First-principles data

## Al$_{2}$Se$_{2}$ClBr (Pmm2)
r²SCAN results
theoretical energy gap: 1.64 eV

## MgZnO$_{2}$ (P3m1), ordered, space group P3m1, 12% unlike pairs
GGA-PBE results
mass per unit volume: 4.112 g cm⁻³
mean nearest-neighbour distance: 1.996 angstrom
unit-cell parameter a: 3.297 angstrom
lattice parameter c: 20.88 angstrom

## cubic CaVO$_{3}$
SCAN results
remark: doubtful
magnetic moment: 0.19 μ_B/atom

## Sc2InAl2N5 (R-3m), +4.5% biaxial strain in the (0001) plane
GGA-PBEsol results
unit-cell parameter a: 3.215 angstrom
lattice parameter c: 37.06 angstrom
mass per unit volume: 4.935 g cm⁻³
mean nearest-neighbour distance: 2.204 angstrom
shortest In–neighbor distance in the first coordination shell: 2.333 angstrom
distance from indium to the furthest atom in its first coordination sphere: 2.333 angstrom

## In8P3As2Sb3 (Pm), -3% biaxial strain in the (100) plane
SevenNet-0 (machine-learned potential) results
strain-induced change in total energy: 11.76 meV/atom
half-trace of the in-plane stress tensor (compression negative): -2.127 GPa

## Ca$_{2}$SrTi$_{3}$O$_{9}$ (Cmmm), P = 4 GPa
GGA-PBE results
mean atomic volume: 11.6 Å3/atom

## AgCu$_{4}$As$_{3}$S$_{4}$ (Pm)
PET-MAD-S 1.6 (machine-learned potential) results
mean atomic volume: 19.4 Å3/atom

## Fe3Si (Pm-3n)
GGA-PBE results
mean atomic volume: 11.4 Å3/atom
experiment: Fe3Si (Fm-3m): volume 11.24 Å³/atom (diffraction)

## Mg6InSn (P4/mmm)
GGA-PBEsol results
electronic density of states near the Fermi level (within about 0.2 eV): 0.418 states/eV per atom

## PbHgSSe (P3m1)
HSEsol results
theoretical minimum vertical band gap: 1.166 eV

## MnZnTiO$_{4}$ (P4$_{1}$22)
r²SCAN results
max. atomic spin moment m$_{s}$: 4.470 Bohr magnetons

## ScMn6Sn6 (P6/mmm)
GGA-PBE results
theoretical E$_{CBM}$ − E$_{VBM}$ over the mesh k-points only (may exceed the true E$_{g}$, taken as 0 if below 0.1 eV): 0.00 eV